Task: estimate the DFT-LDA result for an Al2AsIn2N3(010) slab (No. 8) (7.0 Å film).
Answer: ionization energy 5.39 eV

Task: estimate the WC result for Ba2CoMnO5 (No. 123).
Answer: formation energy -2.20 eV/atom

Task: estimate the revPBE result for neutral O_i in rutile MoO2 (No. 136) (24-atom cell) (remark: doubtful).
Answer: density of states within about 0.4 eV of the Fermi level 0.526 states/eV per atom, spin polarisation near the Fermi level 5.28 %, net spin moment of the cell 1.428 μB and largest spin moment on one atom 0.625 μB

Task: estimate the WC result for the (010) surface of SnGeSi4 (Cm) (4.0 Å film, hydrogen-capped) (remark: doubtful: it includes the strain energy of another functional's geometry).
Answer: surface energy relative to the bulk and H2 molecules 0.140 J/m²

Q: What does DFT-LDA give for an AgMg(110) slab (No. 221) (4.6 Å film)?
A: The surface energy is 1.02 J/m2.

Task: estimate the GGA-PBE result for a ThCr2Si2-type As2BaPd2(100) slab (No. 139) (6.7 Å film).
Answer: calculated band gap 0.00 eV
Experimentally, bulk As2BaPd2 (I4/mmm) has a band gap of 0 eV (a metal, no gap).

Task: estimate the GGA-PBEsol result for a CSiTi2(100) slab (No. 44) (4.4 Å film).
Answer: surface energy 2.30 J/m2

Q: What does PBE0@PBE give for GeHf2O8Si (No. 119)?
A: The calculated widest gap near the Fermi level is 7.592 eV and the calculated gap between filled and empty levels is 7.592 eV.